PBE+D3 gives CuSbS2 [Amm2, orthorhombic] a volume of 19.1 Å³/atom. When CuSbS2 (Pnma) is measured, the volume is 20.69 Å³/atom (diffraction).
MACE-MPA-0 (machine-learned potential) gives GeSiO4 [C2, monoclinic] (at 6 GPa) a volume of 13.6 Å³/atom.
MACE-MPA-0 (machine-learned potential) gives Cu2BiCl [R3m, rhombohedral] a volume of 22.2 Å³/atom.
rev-vdW-DF2 gives BaAuInAs2 [P3m1, trigonal] (-1.5% uniaxial strain along [0001]) a volume of 27.7 Å³/atom.
PBE predicts that YSc2F9 [Cmmm] has a volume of 18.2 Å³/atom.
rVV10 gives Ga2BiI [P3m1] a volume of 36.8 Å³/atom.
optB88-vdW predicts that PbBrI [R3m, rhombohedral] has a volume of 40.4 Å³/atom.
PBEsol gives LaYCu2Sb4 [P4mm] (-2.4% uniaxial strain along [100]) a volume of 22.8 Å³/atom.